{"formula": "BiInO2Te", "sg": "I4mm", "xc": "DFT-LDA", "ΔHf [eV per atom]": -1.15}
{"formula": "CeB3C3", "sg": "No. 160", "case": "+1.5% biaxial strain in the (0001) plane", "xc": "DFT (PBEsol)", "lattice constant a [Å]": 6.114, "unit cell dimension c [Å]": 6.188, "density [g/cm^3]": 5.187, "mean nearest-neighbor separation [Å]": 1.674, "smallest first-neighbour distance of boron [Å]": 1.525, "longest B bond length in the first coordination shell [Å]": 1.597}
{"formula": "hexagonal GaN", "case": "+2% uniaxial strain along [1-100]", "xc": "DFT (PBEsol)", "frequency of the lowest Γ-point optical mode (negative values denote imaginary frequencies) [cm⁻¹]": 137.3}
{"formula": "KB2C6", "sg": "No. 38", "case": "+0.5% uniaxial strain along [010]", "xc": "DFT (PBE)", "remark": "doubtful", "energy relative to the unstrained structure [meV per atom]": 0.194}
{"formula": "In2Al4P3As3", "sg": "Cm", "xc": "r2SCAN meta-GGA", "theoretical band-gap energy [eV]": 1.82}
{"formula": "Sr2Ga3Al5", "sg": "No. 3", "xc": "r2SCAN meta-GGA", "electronic density of states near the Fermi level (within about 0.2 eV) [states/eV per atom]": 0.209}
{"formula": "B2 NiAl", "xc": "DFT (PBE)", "B0 [GPa]": 160, "experiment": "bulk modulus = 166 GPa"}
{"formula": "GeSb2Te4", "sg": "No. 119", "xc": "DFT (PBEsol)", "density [g/cm^3]": 6.391, "mean nearest-neighbor separation [Å]": 2.966, "lattice constant a [Å]": 6.018, "unit cell dimension c [Å]": 11.86, "mean radius of the first coordination shell around the tellurium site [Å]": 3.005, "experiment": "GeSb2Te4 (stable, layered, R-3m): density = 6.467 g/cm³ (calculated from lattice parameters)"}
{"formula": "NaBiS2", "sg": "R-3m", "case": "-1.6% biaxial strain in the (0001) plane", "xc": "DFT (PBEsol)", "volume per atom [Å³/atom]": 23.0}
{"formula": "Ag2TiWO6", "sg": "No. 146", "case": "at 6 GPa", "xc": "DFT (PBEsol)", "volume per atom [Å³/atom]": 12.0}
{"formula": "Tl2SbBi", "sg": "P4/mmm", "case": "at 6 GPa", "xc": "r2SCAN+D3(BJ)", "volume per atom [Å³/atom]": 26.9}
{"formula": "SnGe4SeTe4", "sg": "No. 8", "case": "-1% biaxial strain in the (010) plane", "xc": "PET-OMAD-S (machine-learned potential)", "energy relative to the unstrained structure [meV per atom]": 1.281, "⟨σ∥⟩ (tension positive) [GPa]": -0.803}
{"formula": "Hf3TiO8", "sg": "No. 71", "case": "+3% uniaxial strain along [100], other dimensions held", "xc": "DFT (PBEsol)", "mean nearest-neighbor separation [Å]": 2.030, "smallest first-neighbour distance of titanium [Å]": 2.002, "longest Ti bond length in the first coordination shell [Å]": 2.021}
{"formula": "Pr2Cr21C6", "sg": "No. 225", "xc": "DFT (PBE)", "lattice constant a [Å]": 10.87}
{"formula": "AuCuPtSn", "sg": "No. 216", "xc": "SevenNet-l3i5 (machine-learned potential)", "volume per atom [Å³/atom]": 17.0}
{"formula": "chalcopyrite CdGeAs2", "sg": "I-42d", "case": "+0.75% biaxial strain in the (001) plane", "xc": "MACE-MPA-0 (machine-learned potential)", "remark": "without LO-TO splitting", "maximum zone-center phonon frequency (no LO-TO splitting) [cm⁻¹]": 230, "experiment": "unstrained CdGeAs2 (I-42d): highest zone-centre phonon = 273.7 cm⁻¹ (room-temperature micro-Raman)"}
{"formula": "W3Mn3B4", "sg": "No. 38", "case": "+3% uniaxial strain along [001]", "xc": "DFT (PBEsol)", "electronic density of states near the Fermi level (within about 0.2 eV) [states/eV per atom]": 0.575, "DOS spin polarization near EF [%]": 16.67, "maximum local spin moment [μ_B]": 1.910, "energy relative to the unstrained structure [meV per atom]": 11.00, "longitudinal stress in uniaxial tension (+) or compression (−) [GPa]": 11.46}
{"formula": "Mn2Ni4ZnSi", "sg": "No. 166", "xc": "DFT (PBEsol)", "theoretical band-gap energy [eV]": 0.00}
{"formula": "Hg5S3Se2", "sg": "No. 119", "xc": "PET-OMat-S (machine-learned potential)", "ΔHf [eV per atom]": -0.15}
{"formula": "GeC3O8", "sg": "No. 5", "case": "+2% uniaxial strain along [100]", "xc": "CHGNet 0.3.0+D3(BJ) (machine-learned potential)", "energy relative to the unstrained structure [meV per atom]": 0.968, "longitudinal stress in uniaxial tension (+) or compression (−) [GPa]": 1.934}
{"formula": "WMo5Cr2N8", "sg": "No. 8", "xc": "MACE-MPA-0 (machine-learned potential)", "remark": "doubtful; without LO-TO splitting", "maximum zone-center phonon frequency (no LO-TO splitting) [cm⁻¹]": 662}
{"formula": "LiCaP", "sg": "No. 189", "xc": "DFT-LDA", "theoretical smallest valence-to-conduction band gap at the same k-point [eV]": 1.262}
{"formula": "ZrSi2O6", "sg": "No. 21", "case": "at 1.5 GPa", "xc": "AM05", "theoretical smallest valence-to-conduction band gap at the same k-point [eV]": 5.529}
{"formula": "CaLuScTe2Se2", "sg": "No. 10", "xc": "PET-OMat-S (machine-learned potential)", "shear modulus (VRH average) [GPa]": 25.03, "Hill-averaged Young's modulus [GPa]": 61.80, "Voigt-Reuss-Hill Poisson ratio ν_VRH": 0.234, "polycrystalline longitudinal sound velocity [km s⁻¹]": 3.664, "polycrystalline transverse sound velocity [km s⁻¹]": 2.158, "Debye temperature from elastic constants [K]": 229.9}
{"formula": "In2NP", "sg": "No. 156", "xc": "DFT (PBEsol)", "volume per atom [Å³/atom]": 20.0}
{"formula": "VNbO4", "sg": "No. 65", "xc": "r2SCAN meta-GGA", "volume per atom [Å³/atom]": 11.0}
{"formula": "HfPtSi2", "sg": "No. 31", "case": "-1.2% biaxial strain in the (001) plane", "xc": "DFT (PBE)", "volume per atom [Å³/atom]": 15.5}
{"formula": "IrPtSi2", "sg": "No. 31", "case": "-0.75% uniaxial strain along [010]", "xc": "DFT (PBEsol)", "volume per atom [Å³/atom]": 14.4}
{"formula": "Mg3ZnS4", "sg": "No. 221", "case": "-1.5% biaxial strain in the (001) plane", "xc": "DFT (PBEsol)", "remark": "without LO-TO splitting", "maximum zone-center phonon frequency (no LO-TO splitting) [cm⁻¹]": 346}
{"formula": "Ga2CS", "sg": "R-3m", "xc": "PET-MAD-S 1.6 (machine-learned potential)", "ΔHf [eV per atom]": 0.19}
{"formula": "ReMoO6", "case": "sheet, on the lattice of WMoO6", "xc": "DFT (PBE)", "density of states at the Fermi energy [states/eV per atom]": 0.207}
{"formula": "monoclinic Cr3Se4", "sg": "No. 12", "xc": "LAK", "magnetic moment [μB/atom]": 1.43}